formula  space group  system  experiment  functional  result
α-Cs2CdI4  -  -  a = 7.827, b = 8.397, c = 11.05 Å (diffraction, on the paper's own axes)  DFT-PBEsol  lattice constant a 7.867 Å; cell parameter along the b axis 8.292 Å; length of lattice vector c 10.85 Å; volumetric mass density 4.421 g/cm3; mean nearest-neighbor separation 3.066 Å; conventional unit cell angle β 110.0 degrees
In3PAs2  Immm, No. 71  -  -  DFT-r2SCAN  lattice constant a 3.960 Å; cell parameter along the b axis 5.629 Å; length of lattice vector c 11.96 Å; volumetric mass density 6.543 g/cm3; mean nearest-neighbor separation 2.781 Å
C16H2Br2F10N4  P-1, No. 2  at 6 GPa  C16H2Br2F10N4 (P-1): a = 4.959, b = 8.559, c = 10.259 Å (single crystal, 100 K, single-crystal X-ray diffraction, on the paper's own axes)  HSE06+D3  lattice constant a 4.519 Å; cell parameter along the b axis 8.229 Å; length of lattice vector c 9.569 Å; volumetric mass density 2.904 g/cm3; mean nearest-neighbor separation 1.335 Å; shortest C–neighbor distance in the first coordination shell 1.074 Å
In4AlN4As  R3m, No. 160  -2.4% uniaxial strain along [0001]  -  DFT-r2SCAN  lattice constant a 3.577 Å; length of lattice vector c 44.35 Å; volumetric mass density 6.255 g/cm3; mean nearest-neighbor separation 2.120 Å; shortest Al–neighbor distance in the first coordination shell 1.850 Å; longest Al bond length in the first coordination shell 2.118 Å